DFT results

HfCr2N3 [I4/mmm] by PBE (remark: doubtful: it includes the strain energy of another functional's geometry) => formation energy -1.05 eV/atom
cubic silver metaniobate by GW (G0W0@PBE) => computed smallest direct gap 2.821 eV; vs experimental value: AgNbO3 (Pbcm): optical gap 2.8 eV (roughly, at an unstated temperature, by optical absorption, on a polycrystal)
Sn6SSe2Te3 [C2/m] by LDA => volume 27.5 Å³/atom
cubic lead(II) titanate, under 10 GPa pressure by rev-vdW-DF2 => volume 11.7 Å³/atom; vs experimental value: PbTiO3 (P4mm) at ambient pressure: volume 12.63 Å³/atom (diffraction)
CdZnS2 [P-4m2], under 4.5 GPa pressure by PBE+D3 => computed smallest direct gap 1.572 eV
Ga8P3As3Sb2 [Pm] by PET-MAD-S 1.6 (machine-learned potential) (remark: without LO-TO splitting) => highest zone-center phonon frequency 360 cm-1
theta-CuGa2 [P4/mmm], (001) biaxial strain, ε = -1.5% by PBEsol => lowest optical phonon at the zone centre (negative if imaginary) 70.22 cm⁻¹
PdNi3Ge2Si2 [Pm], (001) biaxial strain, ε = +2% by PBE => lattice constant a 5.681 Å, lattice constant b 3.390 Å, lattice constant c 5.780 Å, density 7.218 g/cm³, mean distance to the nearest neighbour 2.375 Å, shortest distance from Si to its first shell of neighbours 2.320 Å
NiH2O2, freestanding sheet by MS2 => ionization energy 2.61 eV
Nb4CN3 [P3m1], (0001) biaxial strain, ε = -2.25% by PBE => volume 13.0 Å³/atom
MoB [I41/amd], +2% biaxial strain in the (100) plane by PBEsol => density of states within about 0.2 eV of the Fermi level 0.352 states/eV per atom, energy relative to the unstrained cell 15.72 meV/atom, mean in-plane stress, positive in tension 12.06 GPa
MgZnAl4O8 [F-43m] by MACE-MPA-0+D3(BJ) (machine-learned potential) => bulk modulus 204 GPa